DFT-PBE predicts that Sn3Se4Te2 (P-3m1) (remark: doubtful: it includes the strain energy of another functional's geometry) has a formation enthalpy of -0.23 eV atom⁻¹.

SevenNet-0 (machine-learned potential) predicts that LiSrLaZr3O9 (P3m1) has a lowest q = 0 optical phonon frequency ν_opt (minus sign if imaginary) of -168.2 1/cm.

DFT-PBE gives Pt3Zn3Sn2 (Pm) (+1.6% uniaxial strain along [010]) a maximum distance from Sn to its first-shell neighbors of 3.072 Å and an average transverse strain of -0.750 %.

vdW-DF gives BaNiSnTe4 (I-4) (+1.5% biaxial strain in the (001) plane, other dimensions held) a calculated E_g of 0.00 eV.

MACE-MPA-0 (machine-learned potential) gives AlTaN2O (C2/m) a formation enthalpy of -1.48 eV atom⁻¹.

DFT-PBEsol predicts that InP (indium phosphide) (P63mc) (on the lattice of InAs) (remark: doubtful: the gap is so narrow that the bands may be crossed or inverted) has a calculated minimum direct band gap of 0.063 eV. In experiments on InP (P63mc), the band gap is 1.42 eV (nanostructure, 300 K, photoluminescence).

DFT (LDA) gives ScB6N7 (Fmm2) a hole effective mass (harmonic mean over directions) of 1.043 m₀.

DFT-PBEsol gives Rb2KAsF6 (Fm-3m) (+1.5% shear strain between [001] and [110]) a strain energy of 0.047 meV/atom and a shearing stress of 0.045 GPa.

PET-OMat-S (machine-learned potential) gives LuGaPAs (Pmm2) (+1.6% biaxial strain in the (010) plane, other dimensions held) (remark: without LO-TO splitting) a top zone-centre optical mode of 288 1/cm.

DFT-PBEsol predicts that KPtS6I (P312) (-1.5% biaxial strain in the (10-10) plane) (remark: doubtful: the gap is so narrow that the bands may be crossed or inverted) has a calculated minimum direct band gap of 0.152 eV.

PET-OMat-S (machine-learned potential) predicts that MoCoSiGe (Pmm2) (remark: without LO-TO splitting) has a top zone-centre optical mode of 375 1/cm.

DFT-PBE predicts that ordered Mg0.5Zn0.5O (P3m1) (+3% biaxial strain in the (0001) plane, other dimensions held) has a calculated E_g of 1.63 eV. Measurements on Mg0.5Zn0.5O (alloy) find a band gap of 4.5 eV (film, metastable solid solution).